Calculated properties

[SCAN] Ag2Al (space group Immm, orthorhombic): D(E) averaged from about 0.4 eV below to about 0.4 eV above EF = 0.233 states/eV per atom
[PBEsol] Mg5PdIn (space group P4/mmm, tetragonal): bulk modulus K = 53 GPa
[PBEsol] ordered ZnSn0.75Si0.25As2 (space group C2, monoclinic): cell volume per atom = 24 Å3/atom
[r2SCAN+rVV10] La2Ag3Au (space group Pmm2, orthorhombic): cell volume per atom = 24 Å3/atom
[r2SCAN+rVV10] V6GePb (space group Pm-3), at 6 GPa: 589 nm reflectivity = 59.99 %, real part of the complex refractive index at 589 nm = 3.356, k at 589 nm = 3.817, real part of the complex refractive index at 193 nm = 1.933, k at 193 nm = 2.052
[vdW-DF-cx] SbAs5S3Se6 (space group Cm), +3% uniaxial strain along [100]: calculated direct gap Eg,dir = 0.587 eV
[HSE06] Nb2CoAl4 (space group Cm, monoclinic), spins alternating (110) planes: magnetic moment = 0.0 μB/atom
[WC] Sr2Rh2Ni (space group Immm, orthorhombic): D(E) averaged from about 0.2 eV below to about 0.2 eV above EF = 0.969 states/eV per atom
[OFR2] Cu8Ge (space group I4/mmm, tetragonal): D(E) averaged from about 0.2 eV below to about 0.2 eV above EF = 0.270 states/eV per atom
[r2SCAN+D3(BJ)] C6H16O14 (space group P-1): cell volume per atom = 7 Å3/atom; vs experiment: volume = 7.50 Å³/atom (295 K, diffraction)
[HSEsol] AlB2-type CrB2, +2% biaxial strain in the (0001) plane, other dimensions held: magnetic moment = 0.8 μB/atom
[GAM] beta-Mn2V2O7 (space group C2/m), -0.8% biaxial strain in the (001) plane: maximum local spin moment = 4.508 Bohr magnetons; vs experiment: unstrained Mn2V2O7 (alpha, triclinic, P-1): ordered moment = 5.19 μB (single crystal, for Mn, 4 K, single-crystal neutron diffraction refinement)
[HSE06] CoNb (space group Pm-3m, cubic), on the lattice of CoV: D(E) averaged from about 0.2 eV below to about 0.2 eV above EF = 0.263 states/eV per atom, spin polarization P close to the Fermi level = 18.25 %, maximum local spin moment = 1.650 Bohr magnetons
[M05-2X] Al2Se5 (space group C2/m, monoclinic): calculated band gap = 4.2 eV
[r2SCAN-L] RhPdIn2 (space group P4/mmm, tetragonal), started as P4/mmm (form 1): D(E) averaged from about 0.4 eV below to about 0.4 eV above EF = 0.458 states/eV per atom
[r2SCAN+rVV10] ordered In0.25Ga0.75P (space group P3m1, trigonal), -2% biaxial strain in the (10-10) plane: cell volume per atom = 21 Å3/atom
[HSE06] Pb7S3Se3Te (space group R3m): calculated band gap = 0.8 eV
[PET-OMat-S (machine-learned potential)] TaNi3Si2 (space group C2/m, monoclinic): bulk modulus K = 196 GPa
[HSE06+D3(BJ)] CuZrF6 (space group I4/m): magnetic moment = 0.1 μB/atom
[WC] NbRuSi (space group P-62m): D(E) averaged from about 0.2 eV below to about 0.2 eV above EF = 0.736 states/eV per atom
[PBEsol] Ta2Mn3Ge (space group R-3m, rhombohedral), spins 120° order: magnetic moment = 0.0 μB/atom
[HSE06] RuSi (space group Pmmn): D(E) averaged from about 0.2 eV below to about 0.2 eV above EF = 0.292 states/eV per atom, average band velocity magnitude at EF = 6.254 10⁵ m/s
[HSE06] PdCuSb4 (space group P4/mmm, tetragonal) (remark: doubtful: it includes the strain energy of another functional's geometry): formation energy from the elements = -0.1 eV atom⁻¹
[PBEsol] Mg5PbSSe5 (space group R3, rhombohedral): bulk modulus K = 42 GPa